ordered AlP0.25As0.75 (Amm2) by DFT-HSE06 => calculated band-gap energy 2.06 eV
51R-silicon carbide (R3m) by DFT-PBEsol => a-axis lattice constant 3.080 Å, length of lattice vector c 128.5 Å, density 3.216 g cm⁻³, average distance from each atom to its closest neighbor 1.886 Å, smallest separation between any silicon atom and another atom 1.885 Å [experimental value: a = 3.079, c = 128.437 Å (51R(2), hexagonal axes), density = 3.218 g/cm³ (51R, 300 K)]
TiVSiGe (Pm), (010) biaxial strain, ε∥ = +1.6%, ε⊥ = 0 by DFT-PBEsol => average DOS within approximately ±0.2 eV of the Fermi level 0.659 states/eV per atom, ⟨vF⟩ 3.331 10⁵ m/s, energy difference ΔE with respect to the unstrained lattice 6.433 meV atom⁻¹, mean in-plane stress σ∥ (positive = tensile) 4.386 GPa
CsRbCl2 (P4/mmm) by DFT-PBEsol (remark: doubtful) => direction-averaged hole mass mh (harmonic mean) 1.268 m_e
ordered HfSn0.5Ge0.5O4 (Immm) by DFT-PBEsol => direction-averaged hole mass mh (harmonic mean) 1.640 m_e, Hill shear modulus 101.6 GPa, isotropic Young's modulus in the Voigt–Reuss–Hill (VRH) scheme 263.3 GPa, Hill-averaged Poisson ratio 0.296, polycrystalline longitudinal sound velocity 6.590 km s⁻¹
niobium disulfide, two-dimensional (2D) nanosheet, -1.5% equibiaxial in-plane strain by DFT-PBEsol => average distance from each atom to its closest neighbor 2.453 Å, height difference Δz between the highest and lowest atoms 3.127 Å, shortest Nb–X distance (X in the first shell) 2.453 Å, maximum distance from Nb to its first-shell neighbors 2.453 Å
MnFeAs2O6 (Cm), -0.5% biaxial strain in the (001) plane by DFT-PBE => maximum distance from As to its first-shell neighbors 1.871 Å, strain perpendicular to the (001) plane 0.898 %
Pt2CuIn (P4/mmm) by DFT-PBEsol => a-axis lattice constant 4.009 Å, length of lattice vector c 3.779 Å, density 15.55 g cm⁻³, average distance from each atom to its closest neighbor 2.754 Å
SnSi4CGe4 (R3m) by GFN1-xTB (tight binding) => atomic volume 21.1 Å³/atom
hydrogen bromide phase III by GW (G₀W₀@PBE) => calculated band-gap energy 7.17 eV
ordered Sn0.375Si0.625 (P-43m) by DFT-PBEsol => calculated min. direct gap 0.547 eV
wurtzite indium phosphide (P63mc) by HSE06@PBE => calculated min. direct gap 1.136 eV [experimental value: InP (P63mc): band gap = 1.42 eV (nanostructure, 300 K, photoluminescence)]
cadmium manganese telluride (Cd2MnTe3) (Cm), +3% uniaxial deformation along [010] by DFT-PBEsol => net magnetization 0.00 μB/atom
GaLuO3 (R3c) by DFT (LDA) => CBM effective mass 0.36 m_e
Ga2PSb (P3m1) by PET-MAD-S 1.6 (machine-learned potential) => softest optical mode frequency at q = 0 (negative if unstable) 60.59 1/cm
ordered Sr0.5Ca0.5TiO3 (P4mm), constrained to the SrPbTi2O6 lattice by PBE+U (remark: doubtful) => direction-averaged hole mass mh (harmonic mean) 1.408 m_e
titanium molybdenum nitride (TiMo3N4) (P-6m2), +1% (11-20) biaxial strain by DFT-r2SCAN => a-axis lattice constant 2.865 Å, length of lattice vector c 11.44 Å, density 8.065 g cm⁻³, average distance from each atom to its closest neighbor 2.149 Å, shortest N–X distance (X in the first shell) 2.127 Å, maximum distance from N to its first-shell neighbors 2.270 Å
Ga2PAs (P3m1), P3m1 order with 33% unlike pairs by DFT-r2SCAN => energy per atom referenced to the P3m1-ordered phase with 17% unlike pairs 0.080 meV atom⁻¹
ordered ZnSn0.5Ge0.5O3 (R3), +1% (0001) biaxial strain by DFT-r2SCAN => energy difference ΔE with respect to the unstrained lattice 2.646 meV atom⁻¹, mean in-plane stress σ∥ (positive = tensile) 4.126 GPa
zirconium monosilicide (Cmmm) by DFT (LDA) (remark: without LO-TO splitting) => ω_max(Γ) 335 1/cm
ordered Hf0.5Zr0.5NbO4 (P2/m), +3% uniaxial deformation along [010] by DFT-PBE => calculated band-gap energy 0.00 eV
MgPb3O4 (I4mm), +2.25% biaxial strain in the (001) plane by HSEsol => calculated min. direct gap 2.969 eV
SnSiTe (P4/nmm) by rev-vdW-DF2 => average DOS within approximately ±0.2 eV of the Fermi level 0.441 states/eV per atom
Ag-Pd-Ni-Sn compound Ag4PdNiSn2 (P-4m2), under +4.5% shear between [001] and [110] by MACE-MPA-0 (machine-learned potential) (remark: doubtful: it relaxed to a cell whose proportions differ from the given one's by over 8%) => energy difference ΔE with respect to the unstrained lattice 3.126 meV atom⁻¹, shear stress component 1.226 GPa
GaScBAs3 (P63mc), constrained to the GaAlBAs3 lattice by vdW-DF-C09 => average DOS within approximately ±0.4 eV of the Fermi level 0.477 states/eV per atom
CdIn4As4S (R3m), +1% (10-10) biaxial strain by DFT-PBEsol => energy difference ΔE with respect to the unstrained lattice 1.501 meV atom⁻¹, mean in-plane stress σ∥ (positive = tensile) 0.935 GPa
TaMoSe3Te (P3m1) by DFT (LDA) => average DOS within approximately ±0.4 eV of the Fermi level 0.422 states/eV per atom
zirconium tungsten carbide (ZrWC2) (P-6m2) by DFT-PBEsol => C13 133.7 GPa, C33 722.5 GPa, C44 80.15 GPa, Hill-averaged Poisson ratio 0.294, polycrystalline longitudinal sound velocity 6.532 km s⁻¹, aggregate shear-wave velocity VS 3.531 km s⁻¹
titanium hafnium niobium carbide (Ti2Hf3Nb2C7) (Imm2), +0.75% (001) biaxial strain by DFT-PBEsol => average DOS within approximately ±0.4 eV of the Fermi level 0.246 states/eV per atom, energy difference ΔE with respect to the unstrained lattice 2.271 meV atom⁻¹, mean in-plane stress σ∥ (positive = tensile) 4.440 GPa
rutile-type tungsten dioxide by DFT-PBE (remark: without LO-TO splitting) => ω_max(Γ) 701 1/cm
BaPd2PSb (P4mm), +1% (001) biaxial strain by MACE-MPA-0 (machine-learned potential) => energy difference ΔE with respect to the unstrained lattice 0.746 meV atom⁻¹, mean in-plane stress σ∥ (positive = tensile) 0.521 GPa
Mo3ReS8 (Pmm2) by r2SCAN+D3(BJ) => average DOS within approximately ±0.4 eV of the Fermi level 0.255 states/eV per atom